DFT (r2SCAN) run on cubic Ti2TcZn (space group Fm-3m, no. 225) finished: bulk elastic modulus = 169 GPa
r2SCAN+rVV10 run on orthorhombic lutetium tellurate (space group P2_12_12, no. 18) finished: magnetic moment = 0.0 μB/atom
DD-RSH-CAM with spin-orbit coupling run on monoclinic Sr2BN2(N3) (space group C2/m, no. 12) finished: calculated DD-RSH-CAM direct–fundamental gap difference Eg,dir − Eg = 0.23 eV
DFT-PBE run on orthorhombic BaEuMg2Ag2 (space group Pmn2_1, no. 31) finished: modulus of rigidity = 13 GPa, tensile modulus = 35 GPa
DFT-PBE run on L10 MnNi finished: formation energy = -0.1 eV/atom
DFT (r2SCAN) run on tetragonal CaYbS2 (space group P4/mmm, no. 123) finished: bulk elastic modulus = 63 GPa
DFT (r2SCAN) run on cubic Na6NbPS8 (space group F-43m, no. 216) finished: calculated bandgap energy = 3.1 eV
DFT-PBE run on tetragonal MgBe4S5 (space group I-4, no. 82), compare: mixture finished: equilibrium volume V0 (GGA-PBE) = 15.97 A^3/atom, formation energy (DFT-PBE) = -1.102 eV/atom
r2SCAN+D3 run on LiSrSb (space group Pnma) finished: volume per atom = 27 A^3/atom; vs measured: volume 27.29 Å³/atom (diffraction)
r2SCANh run on Sr2ZnWO6 (space group I4/m) finished: calculated smallest direct gap = 4.56 eV, ρ = 6.97 g/cm3, energy above the lowest-energy combination of other phases = -13 meV atom⁻¹
r2SCAN+rVV10 run on rhombohedral Cs2Ac3SbTe4 (space group R-3m, no. 166) finished: formation energy = -1.7 eV/atom
DFT (r2SCAN) run on MnOs3 (space group Pmma) finished: formation energy = 0.0 eV/atom
r2SCAN+rVV10 run on trigonal Mg2CdP2 (space group P3m1, no. 156) finished: magnetic moment = 0.0 μB/atom
r2SCAN+U+rVV10 run on triclinic potassium tetrafluoromanganate(III) (space group P-1, no. 2) finished: largest atom-resolved magnetic moment = 3.27 μ_B, μ_0M_s = 0.00 T, energy advantage of parallel spin alignment over the best alternative arrangement = -7 meV per magnetic atom; vs measured: KMnF4 (phase not stated): ordered moment 2.83 μB (for Mn, 1.5 K, neutron powder diffraction)
DFT (r2SCAN) run on tetragonal Sr2NiSiO5 (space group P4/mmm, no. 123) finished: modulus of rigidity = 110 GPa, tensile modulus = 273 GPa
DFT (r2SCAN) run on cubic HfPd2Zn (space group Fm-3m, no. 225) finished: volume per atom = 16 A^3/atom
an optimally tuned hybrid with spin-orbit coupling run on orthorhombic Te2SO7 (space group Pmn2_1, no. 31) finished: calculated bandgap energy = 5.5 eV
hybrid DFT (HSE06) run on triclinic BaZnSn2Se6 (space group P1, no. 1) finished: calculated smallest direct gap = 2.12 eV
DFT (r2SCAN) run on triclinic Pb3C12ClF5 (space group P1, no. 1) finished: formation energy = -1.0 eV/atom
DFT (r2SCAN) run on tetragonal Mg4TlSb3 (space group P4/mmm, no. 123) finished: magnetic moment = 0.0 μB/atom
r2SCAN+rVV10 run on trigonal MgFeO2(OH) (space group P3m1, no. 156) finished: magnetic moment = 0.0 μB/atom
DFT (r2SCAN) run on triclinic PdBrCl (space group P-1, no. 2) finished: formation energy = -0.5 eV/atom
r2SCAN+U run on tetragonal FeRuO4 (space group I4_1md, no. 109) finished: max. AM spin splitting = 0.62 eV, average altermagnetic (AM) splitting of opposite-spin bands = 0.134 eV, energy gain of the most stable altermagnetic configuration over the lowest non-altermagnetic one = 41.4 meV per magnetic atom
DFT (r2SCAN) run on orthorhombic RbUF4 (space group Pbcm, no. 57) finished: formation energy = -3.6 eV/atom
DFT (r2SCAN) run on ZnMnCr4S8 (space group F-43m) finished: formation energy = -1.1 eV/atom
r2SCAN+U run on K2NiF4-type Sr2CoO4 (remark: the magnetic order is undecided) finished: largest atom-resolved magnetic moment = 2.51 μ_B, μ_0M_s = 0.00 T, unsigned degree of spin polarisation at EF = 0.0 %, energy advantage of parallel spin alignment over the best alternative arrangement = -2 meV per magnetic atom
DFT (r2SCAN) run on ScInTe3 (space group Fddd) finished: volume per atom = 32 A^3/atom
r2SCAN+U+rVV10 run on cubic cesium trichlorochromate(II) (space group Pm-3m, no. 221) finished: largest atom-resolved magnetic moment = 3.59 μ_B, μ_0M_s = 0.37 T, unsigned degree of spin polarisation at EF = 100 %, energy advantage of parallel spin alignment over the best alternative arrangement = 47 meV per magnetic atom; vs measured: CsCrCl3 (phase not stated): ordered moment 3.2 μB (for Cr, neutron diffraction)
DFT-PBE run on orthorhombic BeTiN2 (space group Pna2_1, no. 33) finished: formation energy = -1.2 eV/atom
DFT-PBE run on cubic Rb2CrF6 (space group Fm-3m, no. 225) finished: volume per atom = 19 A^3/atom; vs measured: volume 17.20 Å³/atom (diffraction)
r2SCAN fit to orders run on monoclinic KCuCr2S4 (space group C2, no. 5), transition: Curie finished: TC^MFA (total-energy mapping) = 176 K, Weiss temperature θ from a fit to spin-configuration energies = 176 K, magnon band width W_mag (fit to spin configurations) = 51 meV
PBEsol+U+V (U and V by linear response) run on tetragonal RbCuF4 (space group I4/mcm, no. 140), element: Cu finished: largest magnetic moment on any atom calculated with PBEsol+U+V = 1.11 μ_B